Measurements on unstrained LiH (Fm-3m) find a highest zone-centre phonon of 592.4 cm⁻¹. LiH in R3m (-3% biaxial strain in the (0001) plane) was studied in PBEsol (remark: without LO-TO splitting), where its highest Γ-point phonon frequency equals 1165 1/cm.
Within HISS, cubic Mo-Rh compound Mo3Rh in Fm-3m (remark: without LO-TO splitting) is found to have a highest Γ-point phonon frequency of 202 1/cm.
Within PET-OMAD-S (machine-learned potential), monoclinic CaP4 (calcium phosphide) in P2_1/c (remark: without LO-TO splitting) is found to have a highest Γ-point phonon frequency of 465 1/cm.
tetragonal ordered BaZn0.5Cd0.5 in P4/mmm was studied in PBEsol (remark: without LO-TO splitting), where its highest Γ-point phonon frequency equals 99 1/cm.
cubic InB3N4 in P-43m was studied in PBEsol (remark: without LO-TO splitting), where its highest Γ-point phonon frequency equals 992 1/cm.
cubic ZrCoAs (zirconium cobalt arsenide) in F-43m (biaxially strained by -1.2% in the (001) plane) was studied in r²SCAN (remark: without LO-TO splitting), where its highest Γ-point phonon frequency equals 263 1/cm.
monoclinic gadolinium pyrosilicate in C2/m was studied in HSE06 (remark: without LO-TO splitting), where its highest Γ-point phonon frequency equals 1071 1/cm.
rhombohedral MnMg3Se2Te2 in R3m was studied in r²SCAN (remark: not the ground state; without LO-TO splitting), where its highest Γ-point phonon frequency equals 314 1/cm.
Within r²SCAN, Na2CaGeCl6 in R3 (at 0.5 GPa) (remark: without LO-TO splitting) is found to have a highest Γ-point phonon frequency of 245 1/cm.
Within HSE06, tetragonal strontium thioaluminate in I422 (biaxially strained by +0.8% in the (110) plane) (remark: without LO-TO splitting) is found to have a highest Γ-point phonon frequency of 514 1/cm.
Within PBEsol, monoclinic ordered Cd0.5Zn0.5Se0.5Te0.5 in Cc (remark: without LO-TO splitting) is found to have a highest Γ-point phonon frequency of 210 1/cm.
cubic Ag-Au-Sn compound AgAuSn in F-43m was studied in AM05 (remark: without LO-TO splitting), where its highest Γ-point phonon frequency equals 153 1/cm.
Within r²SCAN, CaHgCl2 in R-3m (+3.38% shear strain between [0001] and [11-20]) (remark: without LO-TO splitting) is found to have a highest Γ-point phonon frequency of 267 1/cm.
When unstrained AgGaS2 (I-42d) is measured, the highest zone-centre phonon is 368.3 cm⁻¹ (E(TO) mode). Within r²SCAN, chalcopyrite silver thiogallate (uniaxial strain ε = -1.2% along [110]) (remark: without LO-TO splitting) is found to have a highest Γ-point phonon frequency of 360 1/cm.
tetragonal CSi9 in I-4 was studied in PET-OMAD-S (machine-learned potential) (remark: without LO-TO splitting), where its highest Γ-point phonon frequency equals 684 1/cm.
Within PBEsol, TiMoGeC3 in P3m1 (on the lattice of TiMoSiC3) (remark: without LO-TO splitting) is found to have a highest Γ-point phonon frequency of 834 1/cm.
Within HSE12s, monoclinic GaNaSe2O8 in C2/m (remark: without LO-TO splitting) is found to have a highest Γ-point phonon frequency of 1052 1/cm.
Within PBEsol, monoclinic Ti2Ta2C3 (titanium tantalum carbide) in C2/m (lattice parameters set to Cr2Ta2C3 values) (remark: without LO-TO splitting) is found to have a highest Γ-point phonon frequency of 916 1/cm.
Within PBEsol, hexagonal TaZrVN3 (tantalum zirconium vanadium nitride) in P-6 (remark: without LO-TO splitting) is found to have a highest Γ-point phonon frequency of 723 1/cm.
Within PBEsol, rhombohedral Sc2InSe (scandium indium selenide) in R3m (remark: without LO-TO splitting) is found to have a highest Γ-point phonon frequency of 275 1/cm.
Within PET-OMat-S (machine-learned potential), orthorhombic Ag2SiSe2Te in Cmc2_1 (remark: without LO-TO splitting) is found to have a highest Γ-point phonon frequency of 412 1/cm.
trigonal ordered VS1.5Te0.5 in P3m1 (lattice parameters set to Ge2S3Te values) was studied in r2SCAN+rVV10 (remark: without LO-TO splitting), where its highest Γ-point phonon frequency equals 340 1/cm.
Measurements on unstrained ZnS (F-43m) find a highest zone-centre phonon of 277 cm⁻¹ (Raman scattering at room temperature). trigonal zinc sulphide in P3m1 (biaxially strained by -0.5% in the (10-10) plane) was studied in PET-OMAD-S+D3(BJ) (machine-learned potential) (remark: without LO-TO splitting), where its highest Γ-point phonon frequency equals 355 1/cm.
RbScS2O8 in P-3m1 was studied in PBEsol (remark: without LO-TO splitting), where its highest Γ-point phonon frequency equals 1243 1/cm.
Within PBEsol, monoclinic Rb2InScS4 (rubidium indium scandium sulfide) in P2/m (lattice parameters set to Rb2YScS4 values) (remark: without LO-TO splitting) is found to have a highest Γ-point phonon frequency of 286 1/cm.
Within PBEsol, monoclinic Nb-V-Mo compound Nb5VMo2 in C2 (uniaxial strain ε = -3% along [100]) (remark: without LO-TO splitting) is found to have a highest Γ-point phonon frequency of 255 1/cm.
tetragonal TaSe4 (tantalum selenide) in P4/mcc was studied in r²SCAN (remark: without LO-TO splitting), where its highest Γ-point phonon frequency equals 224 1/cm.
hexagonal Sc2PBi in P6_3/mmc was studied in HSE06 (remark: without LO-TO splitting), where its highest Γ-point phonon frequency equals 293 1/cm.
rhombohedral ordered In0.25Al0.75As0.5Sb0.5 in R3m (at 3 GPa) was studied in PBEsol (remark: without LO-TO splitting), where its highest Γ-point phonon frequency equals 380 1/cm.
tetragonal ZnBeGe2N4 in I-4 was studied in PET-OMat-S (machine-learned potential) (remark: without LO-TO splitting), where its highest Γ-point phonon frequency equals 724 1/cm.
orthorhombic Nb2V2CN3 in Pmm2 was studied in PBEsol (remark: without LO-TO splitting), where its highest Γ-point phonon frequency equals 634 1/cm.
MgGeAs2 in I-42d (at 4.5 GPa) was studied in PET-OMat-S+D3(BJ) (machine-learned potential) (remark: without LO-TO splitting), where its highest Γ-point phonon frequency equals 329 1/cm.